First-principles data

[MS-B86bl] Pb2SnCdTe4 [R3m], R3m order with 30% unlike pairs (remark: doubtful: it includes the strain energy of another functional's geometry): ΔEf = -0.32 eV/atom
[LDA] NbRhPtPd [P4mm] (remark: doubtful: it includes the strain energy of another functional's geometry): ΔEf = -0.33 eV/atom
[LDA] tetragonal CaTaO₃ [I4/mcm] (remark: doubtful: it includes the strain energy of another functional's geometry): ΔEf = -3.34 eV/atom
[PBEsol] tetragonal YLuAu₄O₈ [I4̄]: ΔEf = -1.39 eV/atom
[SevenNet-l3i5 (machine-learned potential)] hexagonal Sc₂O [P6₃mc]: ΔEf = -1.88 eV/atom
[MACE-MPA-0 (machine-learned potential)] monoclinic In₅GaP₄Sb₂ [Cm]: ΔEf = -0.18 eV/atom
[r2SCAN] tetragonal VCoGe [P4/nmm]: ΔEf = -0.01 eV/atom
[r2SCAN] SiSSe [Pmm2] (remark: doubtful: it includes the strain energy of another functional's geometry): ΔEf = -0.55 eV/atom
[PET-OMat-S (machine-learned potential)] Eu3Zn6Al3SiGe2 [C2]: ΔEf = -0.41 eV/atom
[r2SCAN] tetragonal TiAg [P4/mmm]: ΔEf = 0.12 eV/atom [experiment: TiAg (P4/nmm): formation enthalpy = -3.199 kJ/mol (powder, direct synthesis calorimetry)]
[SOGGA] Mo2Zr2S5Te3 [P3m1] (remark: doubtful: it includes the strain energy of another functional's geometry): ΔEf = -0.86 eV/atom
[PBEsol] rhombohedral HgBe₃S₃Te [R3m]: ΔEf = -0.69 eV/atom